Computed values

We ran DSH on At4CdZn in No. 82 (SL with (m, n) = (1, 1)) and found that its computed band gap is 3.24 eV.

We ran PBEsol on KAg2AsCl6 in R-3 and found that its elastic constant C33 is 17.50 GPa, its elastic constant C44 is 4.82 GPa, its Poisson's ratio (Hill average) is 0.336, its longitudinal speed of sound in a polycrystal is 2.771 km/s, its transverse speed of sound in a polycrystal is 1.379 km/s and its elastic Debye temperature is 151.7 K.

We ran SevenNet-l3i5 (machine-learned potential) on GaZn5 in No. 187 and found that its volume is 16.0 Å³ per atom.

When Au3Bi2KRb2 in No. 166 (at 2 GPa) is calculated with PBEsol, the lattice constant a is 6.144 Å, the lattice constant c is 21.76 Å, the density is 8.535 g/cm³, the mean distance to the nearest neighbour is 3.055 Å, the shortest distance from K to its first shell of neighbours is 3.858 Å and the longest distance from K to its first shell of neighbours is 4.038 Å.

We ran B3PW91 on Hg3Pb3S4Se2 in No. 156 and found that its computed smallest direct gap is 1.214 eV.

We ran r2SCAN on ZnIr2Sn2 in P-3m1 (on the lattice of MgIr2Sn2) and found that its density of states within about 0.2 eV of the Fermi level is 0.417 states/eV per atom, its Drude plasma energy (mean over directions) is 5.261 eV, its Drude plasma energy (in the basal plane) is 5.824 eV, its Drude plasma energy (along c) is 3.896 eV, its resistivity times mean free path, ρλ (mean over directions) is 12.69 10⁻¹⁶ Ω m² and its resistivity times mean free path, ρλ (in the basal plane) is 10.25 10⁻¹⁶ Ω m².

We ran PBEsol on AgAl4Ni2Ru in No. 123 and found that its formation energy is -0.49 eV per atom.

When LiAgAl2TeSe3 in Cm is calculated with HSE06, the volume is 25.3 Å³ per atom.

When AgCdO4P in No. 82 is calculated with PBEsol, the computed smallest direct gap is 1.654 eV.

We ran optB88-vdW on B19 PtV in No. 51 (under uniaxial strain of +1.6% in the [010] direction) (remark: without LO-TO splitting) and found that its highest zone-center phonon frequency is 248 cm⁻¹.

When CuGaSr in No. 129 is calculated with PBEsol, the elastic constant C33 is 49.27 GPa, the elastic constant C44 is 16.90 GPa, the Drude plasma energy (mean over directions) is 4.146 eV, the Drude plasma energy (in the basal plane) is 4.798 eV, the Drude plasma energy (along c) is 2.350 eV and the resistivity times mean free path, ρλ (mean over directions) is 14.29 10⁻¹⁶ Ω m².

When Al3BAs2P2 in Fmm2 is calculated with PBEsol, the computed band gap is 0.81 eV.

We ran r2SCAN on Cs5AuCl4 in I4/mmm and found that its formation energy is -1.86 eV per atom.

When BC3Zr3 in No. 123 is calculated with HSE06, the computed band gap is 0.00 eV.

When Cr2HfN in No. 129 (in the unit cell of HfV2N) is calculated with HSE06, the lowest optical phonon at the zone centre (negative if imaginary) is -159.0 cm⁻¹.

We ran MACE-MPA-0 (machine-learned potential) on Al3Ir2Sc in No. 191 and found that its shear modulus (Hill average) is 67.50 GPa, its Young's modulus (Hill average) is 174.5 GPa, its elastic constant C11 is 194.9 GPa, its elastic constant C12 is 101.8 GPa, its elastic constant C13 is 89.65 GPa and its elastic constant C33 is 336.1 GPa.

When Al2Y in No. 139 is calculated with PBEsol (remark: without LO-TO splitting), the highest zone-center phonon frequency is 279 cm⁻¹.

When S4Se6Ti2W3 in No. 156 is calculated with HSE06 (remark: doubtful: it includes the strain energy of another functional's geometry), the formation energy is -0.73 eV per atom.

We ran TASK on Br6Ca2Pb in No. 12 (+1.2% biaxial strain parallel to (001)) and found that its computed band gap is 4.97 eV.

We ran rSCAN on B5N3As2 in Imm2 (on the lattice of B5N3P2) (remark: doubtful) and found that its refractive index at 589 nm is 2.651.

When Hf2P2TeSe in Imm2 is calculated with HISS+SOC, the computed band gap is 0.00 eV.

We ran PBEsol+DMFT on ZrTiSb2 in R-3m and found that its computed band gap is 0.00 eV.

When NNi2OZr6 in No. 12 is calculated with PBEsol, the bulk modulus is 167 GPa.

We ran optB88-vdW on anatase hafnia and found that its computed band gap is 4.31 eV. Experimentally, HfO2 (phase not stated) has a band gap of 5.8 eV.

When CPdV2 in No. 160 is calculated with r²SCAN-L, the volume is 11.9 Å³ per atom.

When rock-salt ScS in Fm-3m (-2.25% uniaxial strain along [001]) is calculated with rev-vdW-DF2, the volume is 17.1 Å³ per atom. As measured, unstrained ScS (Fm-3m) has a volume of 17.23 Å³/atom (diffraction).

When KLiNaSb in No. 160 is calculated with HSEsol, the computed band gap is 0.68 eV.

When As6Hf4PbSn in No. 121 (+0.8% biaxial strain parallel to (100)) is calculated with r2SCAN (remark: doubtful), the density of states within about 0.4 eV of the Fermi level is 0.391 states/eV per atom.

We ran PET-MAD-S 1.6 (machine-learned potential) on As3In5P2 in No. 160 and found that its lowest optical phonon at the zone centre (negative if imaginary) is 32.17 cm⁻¹, its mean lattice thermal conductivity at 300 K is 25.28 W/(m K), its lattice thermal conductivity across the c axis at 300 K is 26.62 W/(m K), its lattice thermal conductivity along the c axis at 300 K is 22.61 W/(m K) and its mean lattice thermal conductivity at 300 K with a single isotope of each element is 25.33 W/(m K).

We ran HSE06 on ZnMoO4 in P21/c and found that its lowest optical phonon at the zone centre (negative if imaginary) is 10.82 cm⁻¹.

When IrNbSi2 in No. 26 is calculated with PET-OMat-S (machine-learned potential), the shear modulus (Hill average) is 57.30 GPa, the Young's modulus (Hill average) is 156.3 GPa, the Poisson's ratio (Hill average) is 0.364, the longitudinal speed of sound in a polycrystal is 5.294 km/s, the transverse speed of sound in a polycrystal is 2.446 km/s and the elastic Debye temperature is 334.2 K.

When NiScZn4 in No. 187 is calculated with PBEsol, the resistivity at 300 K is 35.7 μΩ cm.